Calculated properties

| formula | symmetry | case | method | remark | atomic volume [Å³/atom] | experimental value |
|---|---|---|---|---|---|---|
| VTaO4 | No. 65 | - | MACE-MPA-0 (machine-learned potential) | - | 12 | - |
| CoB (cobalt monoboride) | No. 62 | -2.25% biaxial strain in the (001) plane | DFT-PBEsol | - | 7 | unstrained CoB (Pnma): volume = 7.86 Å³/atom (diffraction) |
| Ge5Si2C3 | No. 8 | at 4 GPa | DFT-r2SCAN | - | 14 | - |
| rhombohedral Ba2BiTaO6 | - | -1% biaxial strain in the (0001) plane | PET-MAD-S 1.6 (machine-learned potential) | - | 16 | - |
| Hg3Cd3SeTe5 | No. 156 | - | PET-OMat-S (machine-learned potential) | - | 36 | - |
| Cs5NaSe3 | P-62m | - | vdW-DF-cx | - | 42 | - |
| AgDyO2 | No. 141 | - | DFT-r2SCAN | - | 14 | - |
| Ni4TiSiO8 | No. 216 | - | DFT-r2SCAN | - | 10 | - |
| Al8As7Sb | No. 6 | -1% biaxial strain in the (001) plane | PET-OMat-S (machine-learned potential) | - | 24 | - |
| Sn2CuO3 | No. 35 | - | SevenNet-0 (machine-learned potential) | - | 18 | - |
| Ag7In3 | No. 156 | +1.6% uniaxial strain along [0001] | PET-MAD-S 1.6 (machine-learned potential) | - | 20 | - |
| MgGa2As2 | No. 65 | - | DFT (LDA) | - | 20 | - |
| Hf2SnSiO8 | No. 119 | +2.4% uniaxial strain along [110] | PET-OMAD-S (machine-learned potential) | - | 12 | - |
| SbGaPAs | No. 25 | - | PET-MAD-S 1.6 (machine-learned potential) | - | 26 | - |
| Mo2S3Se | No. 156 | +1.2% uniaxial strain along [11-20] | GFN1-xTB (tight binding) | doubtful: it relaxed to a cell whose proportions differ from the given one's by over 8% | 19 | - |
| BaLu2Zr | No. 187 | - | PET-OMat-S (machine-learned potential) | - | 32 | - |
| BaNi2PAs | P4mm | -0.8% uniaxial strain along [110] | MACE-MPA-0 (machine-learned potential) | - | 19 | - |
| Al6PAs3Sb2 | No. 8 | at 8 GPa | PET-OMAD-S (machine-learned potential) | - | 22 | - |
| SrAuSi3 | I4mm | +1.5% biaxial strain in the (001) plane | DFT-r2SCAN | - | 20 | - |
| wurtzite GaAs | P63mc | - | GFN1-xTB (tight binding) | - | 24 | GaAs (F-43m): volume = 22.59 Å³/atom (diffraction) |
| V3CdN | Pm-3m | - | DFT-PBE | - | 13 | - |
| Ti3Al5 | No. 47 | -1.5% biaxial strain in the (001) plane | MACE-MPA-0 (machine-learned potential) | - | 16 | - |
| Ta2Nb2CN3 | No. 8 | - | DFT-PBE | - | 11 | - |
| GeSi4 | No. 160 | +2% uniaxial strain along [0001] | DFT-PBE | - | 21 | - |
| NbTiN2 | No. 123 | - | rev-vdW-DF2 | - | 10 | - |
| Heusler MnRu2Si | Fm-3m | - | PET-OMat-S (machine-learned potential) | - | 13 | - |
| Zr2Si3O10 | No. 5 | - | MACE-MPA-0 (machine-learned potential) | - | 28 | - |
| ScInN2 | R-3m | +2% biaxial strain in the (0001) plane | DFT-PBE | - | 13 | - |
| Pd6SiGe2 | No. 174 | - | DFT-PBE | - | 15 | - |
| NaCl-type lanthanum monotelluride | - | - | DFT-PBEsol | - | 33 | volume = 32.91 Å³/atom (diffraction) |
| CdHgSe2 | No. 115 | - | Stillinger-Weber (force field) | - | 28 | - |
| MgBrI | No. 156 | - | DFT (LDA) | - | 29 | - |